DFT results

ordered HfS1.5Se0.5 (space group Cm); vdW-DF-cx; volume: 22 Å3/atom
orthorhombic PtSi, at 12 GPa; GGA-PBEsol; electronic density of states near the Fermi level (within about 0.2 eV): 0.221 states/eV per atom
Ta4Co7Cu (space group C2/m), biaxially strained by +1% in the (100) plane; SCAN; volume: 12 Å3/atom
SiO2 (space group P6222), -1.5% uniaxial strain along [0001]; non-SCC DFTB (tight binding); volume: 13 Å3/atom; vs expt.: unstrained SiO2 (P6222): volume 13.23 Å³/atom (diffraction)
LiYPCl (space group R3m), biaxially strained by +1.5% in the (0001) plane; AM05; conduction-band effective mass: 0.81 m₀
Co3Ni4Cu3 (space group P3m1), biaxially strained by -1% in the (0001) plane; EAM (force field); strain energy Es: 2.551 meV atom⁻¹; mean in-plane stress σ∥ (positive = tensile): -3.711 GPa
In2GaAlO6 (space group R3), biaxially strained by +1.2% in the (0001) plane; HSE06@PBE; calculated bandgap: 3.5 eV
TiTaCo3Al3 (space group P-4m2); GGA-PBEsol; total magnetic moment per atom: 0.0 Bohr magnetons per atom
Zr3C (space group R-3c); MACE-MPA-0 (machine-learned potential); lowest optical-branch frequency at the BZ center (negative for an imaginary mode): 83.53 cm-1
Pb4S2SeTe (space group P2/m), under biaxial strain of -1.5% in the (001) plane, other dimensions fixed; HSE; calculated bandgap: 0.4 eV
TiMn2 Laves phase; GGA-PBE; a-axis lattice constant: 4.729 angstrom; cell length c: 7.808 angstrom; theoretical density: 6.928 g cm⁻³; mean nearest-neighbour (NN) spacing: 2.469 angstrom; vs expt.: a = 4.82, c = 7.915 Å (diffraction)
Cs2TiCl3Br3 (space group R3m), at 4.5 GPa; GGA-PBEsol; ε(0): 8
ordered Zr0.25Ti0.75O2 (space group C222), biaxially strained by -1.5% in the (010) plane; PET-OMat-S (machine-learned potential); strain energy Es: 4.232 meV atom⁻¹; mean in-plane stress σ∥ (positive = tensile): -3.626 GPa
Mn6ZnGaN2 (space group Fm-3m); r²SCAN; calculated bandgap: 0.0 eV
Nb3WS4Se4, 2D sheet; LDA; electronic density of states near the Fermi level (within about 0.2 eV): 0.621 states/eV per atom
ordered W0.75Mo0.25O3 (space group Pmm2), uniaxial strain ∥ [010]: -1.5%; GGA-PBEsol; volume: 14 Å3/atom